First-principles data

[DFT (PBE)] rocksalt zinc telluride (Fm-3m, cubic), keeping the MnTe lattice: DOS within ~0.2 eV of EF = 0.474 states/eV per atom, average band velocity magnitude at EF = 6.738 10⁵ m/s
[DFT (PBEsol)] pyrite titanium dioxide: crystal density = 4.667 g/cm3, average nearest-neighbor distance = 1.979 angstrom, cell parameter a = 4.844 angstrom, mean Ti-site bond distance (CN = 6) = 1.979 angstrom; vs experiment: TiO2 (rutile, P42/mnm): density 4.26 g/cm³ (specific gravity)
[SevenNet-l3i5 (machine-learned potential)] Na2PtZn (P4/mmm): wavenumber of the lowest-lying optical phonon at the Brillouin zone centre (negative if imaginary) = 102.2 1/cm
[GFN1-xTB (tight binding)] In5AlP4As2 (P3m1): GH = 21.82 GPa, modulus of elasticity (Hill average) = 58.77 GPa, C11 = 94.76 GPa, C12 = 50.81 GPa, C13 = 41.26 GPa, C33 = 119.3 GPa
[MACE-MPA-0 (machine-learned potential)] CdZnSn₂Sb₄ (Ama2, orthorhombic): B0 = 39 GPa
[PET-OMat-S (machine-learned potential)] cubic strontium titanate, under uniaxial strain of -1% in the [001] direction (remark: without LO-TO splitting): ω_max(Γ) = 525 1/cm; vs experiment: unstrained SrTiO3 (cubic perovskite, Pm-3m): highest zone-centre phonon 546 cm⁻¹ (earlier experimental reports)
[PBE+D3(BJ)] In₂AlGaSb₄ (P3m1, trigonal) (remark: doubtful: it includes the strain energy of another functional's geometry): enthalpy of formation = -0.04 eV per atom
[revPBE] CrAl₂N₃ (Pmmn, orthorhombic) (remark: not the ground state): net magnetization = 0.43 Bohr magnetons per atom
[MACE-MPA-0 (machine-learned potential)] ZrTiSi₂ (Pmm2, orthorhombic), pressure: 15 GPa (remark: doubtful: it relaxed to a cell whose proportions differ from the given one's by over 8%): mean atomic volume = 14.5 Å3/atom
[DFT (PBE)] half-Heusler TiPtSn (remark: without LO-TO splitting): ω_max(Γ) = 207 1/cm
[WC] TaWMo2P4 (P-6m2): calculated bandgap = 0.00 eV
[PET-OMat-S (machine-learned potential)] Ag₅NiSn₂ (Pmmn, orthorhombic), +1.6% biaxial strain parallel to (100): mean atomic volume = 18.5 Å3/atom
[SevenNet-0 (machine-learned potential)] In₄PAsSb₂ (Ama2, orthorhombic): enthalpy of formation = -0.15 eV per atom
[DFT (PBEsol)] R8 germanium: DOS within ~0.2 eV of EF = 0.149 states/eV per atom
[SCAN] InAlO3 (I4/mcm): average electron effective mass = 0.25 m0
[DFT (PBE)] HZO (HfZrO₄) (P-4m2, tetragonal), under uniaxial strain of +3% in the [110] direction: calculated smallest valence-to-conduction band gap at the same k-point = 4.108 eV
[DFT (r2SCAN)] Pb₃HfZrTiO₉ (P3m1, trigonal), +1% biaxial strain parallel to (0001) (remark: doubtful): average electron effective mass = 1.71 m0
[LAK] GeSiO₄ (P321, trigonal) (remark: doubtful: it includes the strain energy of another functional's geometry): enthalpy of formation = -2.43 eV per atom
[DFT (PBEsol)] In₂Ga₅As₂Sb₅ (Cm, monoclinic), -1% biaxial strain parallel to (100): mean atomic volume = 28.0 Å3/atom
[SevenNet-l3i5 (machine-learned potential)] V₆FeNi (Pm-3, cubic): mean atomic volume = 12.7 Å3/atom
[DFT (PBE)] SnGe3S4 (Pm) (remark: doubtful: it includes the strain energy of another functional's geometry): enthalpy of formation = -0.31 eV per atom
[DFT (PBE)] SnCSi₆ (P-42m, tetragonal), -1.5% biaxial strain parallel to (001): strain energy per atom = 4.479 meV/atom, ⟨σ∥⟩ (tension positive) = -2.483 GPa
[HSE06@PBE] Zn₂SeTe (P-4m2, tetragonal), +2% [110] uniaxial strain, lateral dimensions fixed: calculated smallest valence-to-conduction band gap at the same k-point = 1.600 eV; vs experiment: unstrained ZnSe0.5Te0.5 (alloy, F-43m): band gap 2.12 eV
[PBE+SOC] ZrCu₂Al (Fm-3m, cubic), keeping the ZrCu₂Cd lattice: DOS within ~0.2 eV of EF = 0.347 states/eV per atom, average band velocity magnitude at EF = 6.685 10⁵ m/s
[RPBE] SnSiO₄ (P-42₁m, tetragonal): calculated smallest valence-to-conduction band gap at the same k-point = 2.149 eV
[AM05] thortveitite-type Mn2P2O7 (C2/m), -1% biaxial strain in the (100) plane: net magnetization = 0.91 Bohr magnetons per atom
[PBE+D3(BJ)] tetragonal BiOBr (P4/nmm), +1.6% biaxial strain in the (001) plane: εs = 58.2
[PBE+D3(BJ)] In5P3As2 (R3m) (remark: doubtful: it includes the strain energy of another functional's geometry): enthalpy of formation = -0.18 eV per atom
[PET-OMAD-S (machine-learned potential)] W₄SiGe₅ (Imm2, orthorhombic): wavenumber of the lowest-lying optical phonon at the Brillouin zone centre (negative if imaginary) = -89.42 1/cm
[DFT (PBEsol)] Pb₂GeSTe₂ (P3m1, trigonal): calculated smallest valence-to-conduction band gap at the same k-point = 0.469 eV
[CHGNet 0.3.0 (machine-learned potential)] Ti2InC (P63/mmc), at 9 GPa: mean atomic volume = 14.3 Å3/atom
[HSE06@PBE] magnesium metagermanate (MgGeO₃) (R32, rhombohedral), pressure: 2 GPa: calculated smallest valence-to-conduction band gap at the same k-point = 4.591 eV; vs experiment: MgGeO3 (Pbca) at ambient pressure: optical gap 5.68 eV (polycrystal, 295 K, diffuse reflectance)